Simulation summary

Q: What does PET-MAD-S 1.6 (machine-learned potential) give for GaP?
A: The Vickers hardness (empirical estimate) is 7.506 GPa, the longitudinal speed of sound in a polycrystal is 5.909 km/s, the transverse speed of sound in a polycrystal is 3.467 km/s and the elastic Debye temperature is 420.0 K.
Experimentally, it has a Knoop hardness of 950 kgf/mm² (25 g load, orientation-dependent), a longitudinal speed of sound of 6.32 km/s (298 K), a transverse speed of sound of 3.75 km/s and a Debye temperature of 468 K (zincblende).

Task: estimate the GFN1-xTB (tight binding) result for luzonite-type Ga₀.₇₅In₀.₂₅As.
Answer: Vickers hardness (empirical estimate) 3.727 GPa, longitudinal speed of sound in a polycrystal 4.190 km/s, transverse speed of sound in a polycrystal 2.153 km/s and elastic Debye temperature 247.8 K

Task: estimate the MACE-MPA-0 (machine-learned potential) result for AlAs (space group Pa-3).
Answer: Vickers hardness (empirical estimate) 5.218 GPa, longitudinal speed of sound in a polycrystal 5.289 km/s, transverse speed of sound in a polycrystal 2.985 km/s and elastic Debye temperature 353.8 K
Measurements on AlAs (F-43m) find a longitudinal speed of sound of 5.7 km/s (approximate, derived from GaAs/AlAs superlattice line frequencies with elastic model, along growth axis, Raman folded acoustic phonons). Measurements on AlAs (cubic, F-43m) find a Debye temperature of 417 K (300 K). Measurements on AlAs (zincblende, F-43m) find a Vickers hardness of 5 GPa.

Task: estimate the GFN1-xTB (tight binding) result for Si.
Answer: Vickers hardness (empirical estimate) 7.058 GPa, longitudinal speed of sound in a polycrystal 8.304 km/s, transverse speed of sound in a polycrystal 4.694 km/s and elastic Debye temperature 554.9 K
In experiments on it, the Knoop hardness is 1150 kgf/mm², or 11.28 GPa (diamond, 300 K), the longitudinal speed of sound is 9 km/s (cubic), the transverse speed of sound is 5.41 km/s and the Debye temperature is 645 K (single crystal, 280 K).

Task: estimate the PET-OMAD-S (machine-learned potential) result for Ga₄PN₃ (space group P-43m).
Answer: Vickers hardness (empirical estimate) 11.82 GPa, longitudinal speed of sound in a polycrystal 6.698 km/s, transverse speed of sound in a polycrystal 3.782 km/s and elastic Debye temperature 528.0 K

Q: What does PET-OMat-S (machine-learned potential) give for ordered Ga₀.₂₅In₀.₇₅N (space group P-43m)?
A: The Vickers hardness (empirical estimate) is 9.916 GPa, the longitudinal speed of sound in a polycrystal is 5.744 km/s, the transverse speed of sound in a polycrystal is 3.168 km/s and the elastic Debye temperature is 427.0 K.

Task: estimate the GFN1-xTB (tight binding) result for α-Sn (space group Fd-3m).
Answer: Vickers hardness (empirical estimate) 2.640 GPa, longitudinal speed of sound in a polycrystal 3.783 km/s, transverse speed of sound in a polycrystal 1.747 km/s and elastic Debye temperature 180.1 K
As measured, Sn (Fd-3m) has a Debye temperature of 210 K (gray, calorimetric, low-temperature limit). As measured, Sn (I41/amd) has a Vickers hardness of 5 kgf/mm² and a transverse speed of sound of 1670 m/s (298 K, rolled). As measured, Sn (phase not stated) has a longitudinal speed of sound of 3.32 km/s (bulk (plate) velocity).

Task: estimate the SevenNet-l3i5 (machine-learned potential) result for diamond-cubic Ge (space group Fd-3m).
Answer: Vickers hardness (empirical estimate) 4.054 GPa, longitudinal speed of sound in a polycrystal 4.347 km/s, transverse speed of sound in a polycrystal 2.300 km/s and elastic Debye temperature 266.2 K
Experiment gives it a Knoop hardness of 800 kgf/mm² (diamond, 298 K), a longitudinal speed of sound of 5400 m/s, a transverse speed of sound of 3.1 km/s (293 K) and a Debye temperature of 374 K (pure).

Q: What does GGA-PBE give for zinc-blende GaSb (space group F-43m)?
A: The Vickers hardness (empirical estimate) is 4.310 GPa, the longitudinal speed of sound in a polycrystal is 3.976 km/s, the transverse speed of sound in a polycrystal is 2.320 km/s and the elastic Debye temperature is 246.6 K.
As measured, it has a Knoop hardness of 4.48 GPa (sphalerite, varies by 0.27 GPa with indenter orientation), a longitudinal speed of sound of 4.26 km/s (298 K), a transverse speed of sound of 2.52 km/s and a Debye temperature of 266 K (referred to 0 K).

Task: estimate the SevenNet-l3i5 (machine-learned potential) result for zinc-blende SnC (space group F-43m).
Answer: Vickers hardness (empirical estimate) 9.972 GPa, longitudinal speed of sound in a polycrystal 5.746 km/s, transverse speed of sound in a polycrystal 3.166 km/s and elastic Debye temperature 412.9 K

Q: What does GFN1-xTB (tight binding) give for GaAs?
A: The Vickers hardness (empirical estimate) is 4.425 GPa, the longitudinal speed of sound in a polycrystal is 4.367 km/s, the transverse speed of sound in a polycrystal is 2.425 km/s and the elastic Debye temperature is 278.4 K.
Measurements on it find a Knoop hardness of 750 kgf/mm², or 7.35 GPa (300 K), a longitudinal speed of sound of 5.24 km/s, a transverse speed of sound of 3.35 km/s (single crystal, 300 K, piezoelectrically active shear mode) and a Debye temperature of 344 K (zincblende, 300 K).

Q: What does RPBE+D3 give for InB₃P₄ (space group P-43m) (remark: doubtful)?
A: The Vickers hardness (empirical estimate) is 11.35 GPa, the longitudinal speed of sound in a polycrystal is 7.608 km/s, the transverse speed of sound in a polycrystal is 4.455 km/s and the elastic Debye temperature is 598.1 K.

Q: What does DFT-LDA give for InSb?
A: The Vickers hardness (empirical estimate) is 3.265 GPa, the longitudinal speed of sound in a polycrystal is 3.591 km/s, the transverse speed of sound in a polycrystal is 1.918 km/s and the elastic Debye temperature is 198.0 K.
Measurements on InSb (F-43m) find a Knoop hardness of 2.2 GPa, a longitudinal speed of sound of 3.59 km/s (293 K), a transverse speed of sound of 1.91 km/s (293 K) and a Debye temperature of 200 K (calorimetric, limit at 0 K).

Q: What does DFT-LDA give for Sn₄C₃Ge (space group P-43m)?
A: The Vickers hardness (empirical estimate) is 8.996 GPa, the longitudinal speed of sound in a polycrystal is 5.312 km/s, the transverse speed of sound in a polycrystal is 2.995 km/s and the elastic Debye temperature is 376.9 K.

Task: estimate the PET-OMat-S (machine-learned potential) result for ordered Sn₀.₂₅Si₀.₇₅C (space group P-43m).
Answer: Vickers hardness (empirical estimate) 22.53 GPa, longitudinal speed of sound in a polycrystal 9.257 km/s, transverse speed of sound in a polycrystal 5.812 km/s and elastic Debye temperature 837.0 K

Q: What does r²SCAN give for In₄AsN₃ (space group P-43m)?
A: The Vickers hardness (empirical estimate) is 6.221 GPa, the longitudinal speed of sound in a polycrystal is 4.997 km/s, the transverse speed of sound in a polycrystal is 2.516 km/s and the elastic Debye temperature is 318.3 K.

Task: estimate the rev-vdW-DF2 result for In₂Al₂P₃Sb (space group Amm2) (atomic ordering with Ima2 symmetry).
Answer: Vickers hardness (empirical estimate) 4.920 GPa, longitudinal speed of sound in a polycrystal 5.096 km/s, transverse speed of sound in a polycrystal 2.845 km/s and elastic Debye temperature 319.6 K

Task: estimate the PET-OMat-S (machine-learned potential) result for InP.
Answer: Vickers hardness (empirical estimate) 4.645 GPa, longitudinal speed of sound in a polycrystal 4.656 km/s, transverse speed of sound in a polycrystal 2.593 km/s and elastic Debye temperature 288.5 K
Measurements on InP (F-43m) find a microindentation hardness of 540 kgf/mm², a longitudinal speed of sound of 4.99 km/s, a transverse speed of sound of 3.1 km/s (zincblende, 300 K) and a Debye temperature of 425 K.

Task: estimate the GGA-PBEsol result for InGaSb2 (space group P3m1) (remark: doubtful: the k-mesh, or the interpolation on it, may be too coarse).
Answer: Vickers hardness (empirical estimate) 3.621 GPa, longitudinal speed of sound in a polycrystal 3.720 km/s, transverse speed of sound in a polycrystal 2.064 km/s and elastic Debye temperature 216.6 K

Q: What does GFN1-xTB (tight binding) give for zinc-blende GaN (space group F-43m)?
A: The Vickers hardness (empirical estimate) is 8.224 GPa, the longitudinal speed of sound in a polycrystal is 5.618 km/s, the transverse speed of sound in a polycrystal is 3.180 km/s and the elastic Debye temperature is 448.9 K.
In the lab, it shows a Knoop hardness of 1830 kgf/mm² (zincblende). In the lab, GaN (P63mc) shows a longitudinal speed of sound of 7.799 km/s (single crystal, average of measured single-crystal elastic constants), a transverse speed of sound of 4.44 km/s (from the single-crystal elastic constants) and a Debye temperature of 608 K.

Q: What does PET-OMAD-S (machine-learned potential) give for ordered In₀.₇₅Ga₀.₂₅P (space group P-43m)?
A: The Vickers hardness (empirical estimate) is 4.854 GPa, the longitudinal speed of sound in a polycrystal is 4.866 km/s, the transverse speed of sound in a polycrystal is 2.629 km/s and the elastic Debye temperature is 302.8 K.

Q: What does PBEsol+D3(BJ) give for ordered GaSb₀.₂₅As₀.₇₅ (space group P-43m)?
A: The Vickers hardness (empirical estimate) is 6.093 GPa, the longitudinal speed of sound in a polycrystal is 4.723 km/s, the transverse speed of sound in a polycrystal is 2.695 km/s and the elastic Debye temperature is 311.9 K.

Task: estimate the DFT-LDA result for luzonite-type In₀.₇₅Ga₀.₂₅As (space group P-43m).
Answer: Vickers hardness (empirical estimate) 4.547 GPa, longitudinal speed of sound in a polycrystal 4.258 km/s, transverse speed of sound in a polycrystal 2.309 km/s and elastic Debye temperature 258.2 K

Q: What does GFN1-xTB (tight binding) give for ordered InAs₀.₇₅P₀.₂₅ (space group P-43m)?
A: The Vickers hardness (empirical estimate) is 2.263 GPa, the longitudinal speed of sound in a polycrystal is 3.774 km/s, the transverse speed of sound in a polycrystal is 1.672 km/s and the elastic Debye temperature is 185.7 K.

Q: What does PET-OMAD-S (machine-learned potential) give for SnC7 (space group P-43m)?
A: The Vickers hardness (empirical estimate) is 28.78 GPa, the longitudinal speed of sound in a polycrystal is 9.995 km/s, the transverse speed of sound in a polycrystal is 6.002 km/s and the elastic Debye temperature is 990.2 K.

Task: estimate the GFN1-xTB (tight binding) result for GaB₃P₄ (space group P-43m).
Answer: Vickers hardness (empirical estimate) 11.82 GPa, longitudinal speed of sound in a polycrystal 8.429 km/s, transverse speed of sound in a polycrystal 4.939 km/s and elastic Debye temperature 666.7 K

Task: estimate the MACE-MPA-0+D3(BJ) (machine-learned potential) result for Al₄AsN₃ (space group P-43m).
Answer: Vickers hardness (empirical estimate) 7.508 GPa, longitudinal speed of sound in a polycrystal 7.845 km/s, transverse speed of sound in a polycrystal 3.664 km/s and elastic Debye temperature 527.8 K